DFT results

[DFT (PBE)] Co₅Li₅B₂ (F-43m): mean atomic volume = 10.6 A^3/atom
[RPBE] BiSn (Cmce), uniaxially strained by -0.75% along [010]: DOS near EF (about ±0.2 eV) = 0.558 states/eV per atom
[EAM (force field)] fcc Ti: G_Hill = 34.03 GPa, modulus of elasticity (Hill average) = 91.55 GPa, C11 = 119.9 GPa, C12 = 87.84 GPa, C44 = 56.00 GPa [expt.: Ti (P63/mmc): Young's modulus = 103 GPa (298 K, wire); Ti (α (hcp), P63/mmc): shear modulus = 45.6 GPa (293 K)]
[MACE-MPA-0 (machine-learned potential)] AlW (P4/mmm) (remark: doubtful: the cell is unstable against strain in DFT): C11 = 413.7 GPa, C12 = 222.2 GPa, C13 = 142.4 GPa, C33 = 288.2 GPa, C44 = 57.02 GPa
[DFT (PBE)] rutile GeO₂ (P4₂/mnm), relaxed from the Pnnm structure: mean atomic volume = 9.6 A^3/atom [expt.: volume = 9.26 Å³/atom (diffraction)]
[PBE+U] PbMn₄Pr₃O₁₂ (Pm): formation energy = -2.64 eV per atom
[PBE+D3(BJ)] PtSSe (C2/m), under biaxial strain of +1.5% in the (010) plane: a-axis lattice constant = 11.71 Å, cell parameter along the b axis = 3.641 Å, c = 6.440 Å, mass per unit volume = 8.809 g/cm3, nearest-neighbor distance averaged over all atoms = 2.442 Å, distance from sulfur to the closest atom in its first coordination shell = 2.405 Å
[PET-MAD-S 1.6 (machine-learned potential)] Sn2GeSi2 (R3m) (remark: without LO-TO splitting): ω_max(Γ) = 379 1/cm